Benchmark for LaRh3 (R-3m)

Lattice constant c. Experiment gives 26.46 Å (PuNi3 type, high-temperature form, X-ray diffraction). Calculations give 26.31 Å with PBEsol.

Volume. Measurements give 18.06 Å³/atom (diffraction). Calculations give 18.87 Å³/atom with RPBE, 18.08 Å³/atom with r2SCAN, 18.42 Å³/atom with PBE, 18.41 Å³/atom with PET-OMat-S (machine-learned potential) and 17.6 Å³/atom with PBEsol.

Lattice constant a. Measurements give 5.326 Å (diffraction). Calculations give 5.274 Å with PBEsol.